DFT results

- KLiSe [P4/nmm]: PET-OMat-S (machine-learned potential) V/N 24.9 Å³/atom; vs measured: volume 24.62 Å³/atom (diffraction)
- CdScAlTe4 [I-4]: GGA-PBE V/N 35.4 Å³/atom
- In3Cu5O4 [Pm], at 4 GPa: GGA-PBE V/N 14.9 Å³/atom
- C54 TiSi2 [Fddd]: SevenNet-l3i5 (machine-learned potential) V/N 14.2 Å³/atom; vs measured: volume 14.14 Å³/atom (diffraction)
- GaAlP2 [P-4m2]: PBE+D3(BJ) V/N 20.2 Å³/atom
- PbSi5C6 [P3m1], +1.6% biaxial strain in the (10-10) plane: GFN1-xTB (tight binding) V/N 12.5 Å³/atom
- GeSi13 [R3m], +2.4% biaxial strain in the (0001) plane: Tersoff (force field) V/N 20.9 Å³/atom
- InGaSeTe [Cm], -1.5% biaxial strain in the (100) plane: GGA-PBEsol V/N 24.2 Å³/atom
- Sn2STe [Pm], +0.75% biaxial strain in the (010) plane: GGA-PBEsol V/N 29.3 Å³/atom
- Sn2SSe3 [P-3m1], P-3m1 order with 25% unlike pairs: PBEsol+D3(BJ) (remark: doubtful: it relaxed to a cell whose proportions differ from the given one's by over 8%) V/N 23.3 Å³/atom
- In2O [Pn-3m]: r²SCAN V/N 21.3 Å³/atom
- In5Al2PAs6 [Imm2], -1% biaxial strain in the (001) plane: PET-OMat-S+D3(BJ) (machine-learned potential) V/N 26.1 Å³/atom
- MnAg [Pm-3m]: GGA-PBE (remark: not the ground state) V/N 17.0 Å³/atom
- TeMoO6 [P4/mbm], at 5 GPa: GGA-PBEsol V/N 12.4 Å³/atom
- zinc-blende CuCl [F-43m], started as R3m: GGA-PBEsol V/N 18.5 Å³/atom; vs measured: volume 19.90 Å³/atom (diffraction)
- In2TeN [Ama2]: DFT-LDA V/N 25.5 Å³/atom